First-principles data

rhombohedral ScYAsSb [R3m]
functional: HSE06
remark: without LO-TO splitting
top zone-centre optical mode: 248 cm⁻¹

MgHg6Te7 [R3m]
functional: PBEsol
heat of formation: -0.24 eV per atom

rhombohedral MgHg4S2Se3 [R3m], under biaxial strain of -1.5% in the (0001) plane
functional: HSE06
calculated bandgap energy: 0.34 eV

monoclinic Ge3Sn2SiN8 [Pm]
functional: HSE06@PBE
calculated bandgap energy: 2.79 eV

rhombohedral CuInSe2 [R-3m], (0001) plane strained biaxially by +3%, remaining dimensions unchanged
functional: r²SCAN
density of states within about 0.2 eV of the Fermi energy: 0.477 states/eV per atom
⟨v_F⟩: 4.012 10⁵ m/s
total energy per atom referenced to zero strain: 18.93 meV atom⁻¹
mean in-plane stress (negative in compression): 4.644 GPa

monoclinic Sr2AuAsO6 [C2/m], (010) plane strained biaxially by +1.5%, remaining dimensions unchanged
functional: r²SCAN
remark: doubtful: two programs disagree under PBEsol
total energy per atom referenced to zero strain: 4.766 meV atom⁻¹

trigonal HfTaSe3Te [P3m1]
functional: LDA
density of states within about 0.2 eV of the Fermi energy: 0.447 states/eV per atom

Ni4BGe [P4/mmm]
functional: optB88-vdW
remark: without LO-TO splitting
top zone-centre optical mode: 488 cm⁻¹

ScRhGeAl4 [P4/mmm]
functional: PBEsol
density of states within about 0.2 eV of the Fermi energy: 0.341 states/eV per atom
modulus of rigidity (Hill average): 54.11 GPa
VRH Young's modulus: 138.8 GPa
C11: 200.4 GPa
C12: 50.00 GPa
C13: 64.15 GPa

rhombohedral RbLi2BiCl6 [R-3]
functional: r²SCAN
heat of formation: -1.76 eV per atom

rhombohedral Ta5Cr2 [R-3m], (0001) plane strained biaxially by +1.5%, remaining dimensions unchanged
functional: optB86b-vdW
density of states within about 0.2 eV of the Fermi energy: 1.090 states/eV per atom

α-NiMoO4, under biaxial strain of +2.4% in the (100) plane
functional: HSE06
cell length a: 9.458 angstrom
b-axis lattice constant: 8.995 angstrom
c-axis lattice parameter: 7.813 angstrom
ρ: 4.830 g/cm3
mean nearest-neighbour distance: 1.828 angstrom
smallest first-neighbour distance of nickel: 2.017 angstrom
experiment: NiMoO4 (C2/m): a = 9.592, b = 8.755, c = 7.655 Å (powder, X-ray diffraction, on the paper's own axes)

Sr3MoO6 [C2/m], -0.75% uniaxial strain along [010]
functional: TPSS
calculated bandgap energy: 2.39 eV

monoclinic C8H6N2S6 [P21/c], pressurized to 1 GPa
functional: HSE06+D3
maximum first-shell bond length around carbon: 1.450 angstrom
relative volume variation: -8.307 %

monoclinic CaCdNb4O12 [C2/m], ε_[010] = -0.5%, uniaxial
functional: PET-OMAD-S (machine-learned potential)
V/N: 12.8 Å3/atom

tetragonal CdSiN2 [I-42d]
functional: GLLB-SC
hole effective mass m_h* harmonically averaged over directions: 1.138 m₀

monoclinic BaSrLaTaO6 [Cm], ε_[001] = +1.5%, uniaxial
functional: r²SCAN
conduction-band effective mass: 0.92 m₀

orthorhombic Cs2Cu2ZrTe4 [C222]
functional: SCAN
remark: doubtful: it includes the strain energy of another functional's geometry
heat of formation: -0.87 eV per atom

Pb2Sn2HgS5 [Cm], Cm order with 50% unlike pairs
functional: PBEsol
heat of formation: -0.42 eV per atom

cubic K2TaBr6 [Fm-3m], ε_[110] = +2.4%, uniaxial
functional: PBEsol
density of states within about 0.2 eV of the Fermi energy: 0.870 states/eV per atom
total energy per atom referenced to zero strain: 0.940 meV atom⁻¹
σ_uniaxial (tensile > 0): 0.386 GPa

monoclinic Co5Cu [P2/m], under biaxial strain of -1.5% in the (010) plane
functional: MEAM (force field)
total energy per atom referenced to zero strain: 5.315 meV atom⁻¹
mean in-plane stress (negative in compression): -5.098 GPa

orthorhombic HfTe5 [Cmcm]
functional: rVV10
calculated bandgap energy: 0.00 eV
experiment: band gap = 0.03 eV (single crystal, 185 K, ARPES)

monoclinic Ca2ZrSnO6 [Pm]
functional: r²SCAN
V/N: 13.7 Å3/atom

tetragonal MnNiZn6 [I4/mmm], pressurized to 6 GPa
functional: r2SCAN+rVV10
density of states within about 0.4 eV of the Fermi energy: 0.322 states/eV per atom
largest local spin magnetic moment μ_spin: 3.239 μ_B